IrSF (space group P3m1, No. 156) by rev-vdW-DF2 -> elastic constant C13 30.30 GPa, elastic constant C33 43.68 GPa, elastic constant C44 21.10 GPa, Poisson's ratio (Hill average) 0.253
IrRhZnAl (space group P4<sub>2</sub>/mmc, No. 131) by PBEsol+DMFT -> largest lasting moment of a d shell in the paramagnet 0.000 μB, largest instantaneous moment of a d shell 1.100 μB, mass enhancement of the quasiparticles 1.042
CdS (space group P63mc) by PBEsol (remark: doubtful) -> mean electronic relative permittivity 6.443, long-wavelength refractive index (mean over directions) 2.538 [measured: CdS (wurtzite, P63mc): electronic permittivity 5.31, refractive index 2.506 (at 589 nm, 293 K)]
Mn<sub>3</sub>Sn<sub>2</sub> (space group Pnma, No. 62), under +3.6% shear between [100] and [010] by PBEsol+DMFT -> computed band gap 0.00 eV
YCuSTe (space group P2<sub>1</sub>/c, No. 14), under +0.75% shear between [010] and [100] by HSE06 -> electron effective mass 0.50 m_e
Nb<sub>2</sub>MoVS<sub>8</sub> (space group Pmm2, No. 25) by r²SCAN+D3(BJ)-ATM -> density of states within about 0.4 eV of the Fermi level 0.338 states/eV per atom, largest spin moment on one atom 1.238 μB
CaNiCl<sub>6</sub> (space group R-3, No. 148) by HSE06 -> formation energy -1.11 eV/atom
YAuSnS<sub>3</sub> (space group Cmcm, No. 63) by WC -> computed band gap 0.81 eV
AuSi<sub>4</sub> (space group Ccce, No. 68) by MS-PBEl -> formation energy 0.29 eV/atom
W2MoNi (space group Fm-3m) by r2SCAN -> density 14.82 g/cm³, mean distance to the nearest neighbour 2.669 Å, lattice constant a 6.163 Å, mean distance from the W site to its 8 nearest neighbours 2.669 Å
scheelite-type calcium molybdate (space group I4<sub>1</sub>/a, No. 88) by evGW0@r²SCAN -> computed band gap 6.10 eV [measured: band gap 4.5 eV (tetragonal scheelite, single crystal, optical absorption)]
Mo<sub>5</sub>Al<sub>2</sub> (space group R-3m, No. 166) by PBEsol -> density 8.340 g/cm³, mean distance to the nearest neighbour 2.611 Å, lattice constant a 4.417 Å, lattice constant c 18.87 Å, mean distance from the Mo site to its first shell of neighbours 2.831 Å
Co<sub>3</sub>Rh<sub>5</sub> (space group P4/mmm, No. 123) by HSE06 (remark: doubtful: it includes the strain energy of another functional's geometry) -> formation energy -0.13 eV/atom
NbW2S6 (space group Cm), on the lattice of NbW2Se6 by r²SCAN+rVV10 -> density of states within about 0.2 eV of the Fermi level 0.252 states/eV per atom
Li<sub>2</sub>SnBr<sub>6</sub> (space group P-31m, No. 162) by LDA+SOC -> electron effective mass 0.40 m_e
Fe5RhPt2 (space group I4/mmm), +2% biaxial strain in the (001) plane by PBEsol -> magnetic moment 1.84 μB/atom
HfSTe (space group F-43m, No. 216) by PBEsol -> shear modulus (Hill average) 19.33 GPa, Young's modulus (Hill average) 49.79 GPa, elastic constant C11 61.51 GPa, elastic constant C12 27.84 GPa, elastic constant C44 21.21 GPa, Poisson's ratio (Hill average) 0.288
Zr<sub>2</sub>PtS<sub>6</sub> (space group P-3m1, No. 164) by LDA -> electron effective mass 0.57 m_e
ilmenite cadmium metastannate (space group R-3, No. 148) by SOGGA11 -> volume 13.7 Å³/atom
SrMg<sub>2</sub>Hg<sub>6</sub> (space group Immm, No. 71) by r²SCAN+SOC (remark: doubtful: it includes the strain energy of another functional's geometry) -> formation energy -0.34 eV/atom
Au<sub>2</sub>InGaSe<sub>2</sub>Te<sub>2</sub> (space group C2, No. 5) by r2SCAN -> volume 29.0 Å³/atom
ordered IrIn<sub>0.2</sub>Al<sub>0.8</sub> (space group P4/mmm, No. 123) by HSE06 -> bulk modulus 237 GPa
NaAgCdSeS (space group P3m1, No. 156), +1.5% axial strain in the [1-100] direction by HSE06 -> computed band gap 0.68 eV
wolframite-type magnesium molybdate by HSE06 -> onset of strong absorption (10 per μm) 4.241 eV, reflectance at 589 nm 15.70 %, refractive index at 589 nm 2.313, extinction coefficient at 589 nm 0.000, refractive index at 193 nm 1.822, extinction coefficient at 193 nm 1.578 [measured: MgMoO4 (C2/m): refractive index 1.84 (powder, at 589 nm, greatest principal value, grain immersion in white light)]